Calculated properties

ordered GeS<sub>0.25</sub>Se<sub>0.25</sub>Te<sub>0.5</sub>, two-dimensional crystal, +1% biaxial strain in its plane
functional: HSE06@PBE
calculated min. direct gap: 0.990 eV

monoclinic Mo<sub>2</sub>WTiSe<sub>6</sub>Te<sub>2</sub> (No. 8), +1% biaxial strain in the (100) plane
functional: r2SCAN+rVV10
density of electronic states g(E) within roughly 0.4 eV on either side of the Fermi level: 0.306 states/eV per atom

rhombohedral Zr<sub>3</sub>Si<sub>3</sub>N<sub>8</sub> (No. 146), -1.2% biaxial strain in the (0001) plane
functional: DFT-PBEsol
conduction-band effective mass: 1.11 m_e

orthorhombic AlCuRuW (No. 47), at 7.5 GPa
functional: DFT-PBE
calculated energy band gap: 0.00 eV

WZrSe4 (P-6m2)
functional: DFT (LDA)
remark: doubtful
density of electronic states g(E) within roughly 0.2 eV on either side of the Fermi level: 0.218 states/eV per atom

tetragonal NbTiPb<sub>2</sub>O<sub>6</sub> (No. 123)
functional: SevenNet-0 (machine-learned potential)
elastic stiffness coefficient c<sub>44</sub>: 59.59 GPa

BiSbSeTe<sub>2</sub>, two-dimensional crystal, +1% biaxial strain in its plane
functional: DFT-PBE
remark: without LO-TO splitting
top zone-centre optical mode: 162 cm-1

BaGeF6 (R-3m)
functional: DFT-PBE
remark: without LO-TO splitting
top zone-centre optical mode: 596 cm-1

hexagonal InAg<sub>2</sub> (No. 194)
functional: DFT-PBE
density of electronic states g(E) within roughly 0.2 eV on either side of the Fermi level: 0.259 states/eV per atom

tetragonal Al<sub>2</sub>Ni<sub>9</sub>Pd (No. 123), -3% biaxial strain in the (001) plane
functional: DFT-PBE
remark: doubtful
net spin moment: 0.23 μB per atom

tetragonal ZrSiTe (No. 129), on the lattice of ZrSiSe
functional: PET-MAD-S 1.6 (machine-learned potential)
bulk modulus K: 148 GPa

trigonal Sn<sub>2</sub>Pt (No. 157)
functional: DFT-PBE
calculated density: 10.24 g/cm3
average distance from each atom to its closest neighbor: 2.743 Å
unit cell dimension a: 6.565 Å
c: 5.636 Å
average nearest-neighbor distance at the 3-coordinate Sn site: 2.753 Å

GeSiO4 (P63)
functional: HSE06@PBE
calculated energy band gap: 6.30 eV

monoclinic WVTiGe<sub>6</sub> (No. 3), -2.4% uniaxial strain along [010]
functional: MACE-MPA-0 (machine-learned potential)
volume: 15.2 Å^3/atom

rhombohedral ordered Cd<sub>0.5</sub>Zn<sub>0.5</sub>Te (No. 160), +3.6% shear strain between [1-100] and [0001]
functional: DFT-PBE
ΔE vs. the undeformed cell: 1.898 meV per atom
shear stress: 0.509 GPa

monoclinic Ni<sub>2</sub>PdRuGe<sub>4</sub> (No. 6), +1.5% biaxial strain in the (001) plane
functional: DFT-r2SCAN
unit cell dimension a: 5.736 Å
unit-cell edge length b: 3.312 Å
c: 6.163 Å
calculated density: 8.730 g/cm3
average distance from each atom to its closest neighbor: 2.411 Å
minimum first-shell distance around Ge: 2.373 Å

orthorhombic TiSiO<sub>4</sub> (No. 65), +1.5% biaxial strain in the (010) plane, other dimensions held
functional: DFT-PBE
frequency of the lowest Γ-point optical mode (negative values denote imaginary frequencies): -137.8 cm-1

monoclinic CuAgNaF<sub>4</sub> (No. 7), +4.5% shear strain between [010] and [001]
functional: DFT (LDA)
remark: doubtful
conduction-band effective mass: 2.58 m_e

cubic perovskite MnCsF<sub>3</sub>
functional: DFT-r2SCAN
net spin moment: 0.00 μB per atom

WRu (P-6m2)
functional: DFT-PBEsol
elastic stiffness coefficient c<sub>13</sub>: 185.3 GPa
elastic stiffness coefficient c<sub>33</sub>: 621.4 GPa
elastic stiffness coefficient c<sub>44</sub>: 119.6 GPa
Poisson's ratio from the Hill-averaged bulk and shear moduli: 0.321
isotropic aggregate V<sub>P</sub>: 5.556 km/s
polycrystalline transverse sound velocity: 2.852 km/s

Cd7HgSe6Te2 (Amm2)
functional: HSE06@PBE
calculated energy band gap: 0.98 eV

trigonal Mg<sub>2</sub>CaSb<sub>2</sub> (No. 164)
functional: RPBE
conduction-band effective mass: 0.29 m_e

tetragonal Ru<sub>2</sub>HfSc (No. 123)
functional: DFT-PBE
unit cell dimension a: 3.227 Å
c: 6.453 Å
calculated density: 10.52 g/cm3
average distance from each atom to its closest neighbor: 2.785 Å

La4B2N5 (C2/m), +0.8% uniaxial strain along [100]
functional: WC
density of electronic states g(E) within roughly 0.4 eV on either side of the Fermi level: 0.143 states/eV per atom

orthorhombic V<sub>3</sub>HfS<sub>4</sub>O<sub>4</sub> (No. 65)
functional: DFT-PBE
formation energy per atom: -1.61 eV/atom

trigonal Ni<sub>2</sub>Co (No. 164), +6.75% shear strain between [1-100] and [0001]
functional: DFT (LDA)
net spin moment: 1.02 μB per atom

tetragonal ordered Ga<sub>0.4</sub>Al<sub>0.6</sub>P (No. 119), at 4.5 GPa
functional: DFT-PBE
volume: 19.8 Å^3/atom

Ta5Ti2Ru7 (P4/mmm), +0.75% biaxial strain in the (001) plane
functional: DFT-PBEsol
volume: 15.2 Å^3/atom

Pb3HfTi2O9 (Pmm2)
functional: SevenNet-l3i5 (machine-learned potential)
bulk modulus K: 65 GPa

monoclinic Ni<sub>3</sub>Co<sub>5</sub>Fe<sub>8</sub> (No. 10), +0.8% biaxial strain in the (001) plane
functional: DFT-PBEsol
net spin moment: 2.06 μB per atom

zinc-blende ZnS (F-43m), +1% uniaxial strain along [110]
functional: DFT-PBE
volume: 20.3 Å^3/atom
observed: unstrained ZnS (F-43m): volume 19.78 Å³/atom (diffraction)

zinc-blende InN, -1.5% biaxial strain in the (001) plane
functional: DFT-PBE
calculated density: 6.714 g/cm3
average distance from each atom to its closest neighbor: 2.180 Å
minimum first-shell distance around N: 2.180 Å
longest N bond length in the first coordination shell: 2.180 Å
(001) out-of-plane strain: 1.887 %
observed: unstrained InN (cubic, F-43m): density 6.97 g/cm³ (X-ray)